Computed values

monoclinic Nb$_2$Ta (#12), +1% uniaxial strain along [100] by MACE-MPA-0 (machine-learned potential) => atomic volume 18.3 Å3/atom
PdAlTe4 (C2/m), -0.8% biaxial strain in the (001) plane by DFT-r2SCAN => atomic volume 26.3 Å3/atom
Zr2SSeTe2 (P3m1, No. 156), under uniaxial strain of -1% in the [11-20] direction by vdW-DF3-opt2 => atomic volume 26.7 Å3/atom
rhombohedral NiAl$_4$ (#166) by DFT (LDA) => atomic volume 14.3 Å3/atom
trigonal LaCu$_2$InO$_4$ (#164), +1.5% biaxial strain in the (0001) plane by r2SCAN+rVV10 => atomic volume 16.2 Å3/atom
trigonal BeCd$_2$S$_3$ (#164) by DFT-HSE06 => atomic volume 17.5 Å3/atom
monoclinic Y$_4$HfZrN$_6$ (#12) by HSEsol => atomic volume 13.1 Å3/atom
trigonal GaBNP (#156), at 4 GPa by r2SCAN+D3(BJ) => atomic volume 11.6 Å3/atom
chalcopyrite magnesium germanium phosphide by PET-OMAD-S (machine-learned potential) => atomic volume 21.9 Å3/atom
c-boron arsenide, -2% uniaxial strain along [001] by DFT-r2SCAN => atomic volume 13.5 Å3/atom; vs measured: unstrained BAs (F-43m): volume 13.63 Å³/atom (diffraction)
Heusler FeCo$_2$Ge (#225), -1.2% uniaxial strain along [110] by SevenNet-0 (machine-learned potential) => atomic volume 11.8 Å3/atom
tetragonal AuAlSe$_2$ (#122) by DFT-PBEsol => atomic volume 23.8 Å3/atom
tetragonal AgCuIn$_2$Se$_4$ (#121) by DFT-PBEsol => atomic volume 25.6 Å3/atom
orthorhombic ordered Ca$_{0.75}$Sr$_{0.25}$O (#65) by optPBE-vdW => atomic volume 15.0 Å3/atom
rhombohedral KAlSbH (#160) by DFT-PBEsol => atomic volume 25.5 Å3/atom
CdIn2Se4 (I422) by WC => atomic volume 25.7 Å3/atom
rhombohedral silver indium selenide (AgInSe$_2$) (#166) by PBEsol+D3(BJ) => atomic volume 20.8 Å3/atom; vs measured: AgInSe2 (I-42d): volume 27.27 Å³/atom (diffraction)
orthorhombic scandium arsenate (ScAsO$_4$) (#65) by PET-OMAD-S (machine-learned potential) => atomic volume 10.7 Å3/atom
Ga3AlN3P (P3m1) by DFT-HSE06 => atomic volume 13.2 Å3/atom
In5Ga2P3As4 (R3m) by DFT-PBEsol => atomic volume 25.4 Å3/atom
Nb2VMo (Fm-3m) by optB86b-vdW => atomic volume 16.0 Å3/atom
orthorhombic Ti$_5$Te (#65), at 16 GPa by SG4 => atomic volume 15.3 Å3/atom
chalcopyrite cadmium germanium phosphide by SCAN+rVV10 => atomic volume 22.2 Å3/atom; vs measured: volume 22.15 Å³/atom (diffraction)
monoclinic ordered Zr$_{0.5}$Ti$_{0.5}$Te$_2$ (#10), -2% uniaxial strain along [001] by rVV10 => atomic volume 29.4 Å3/atom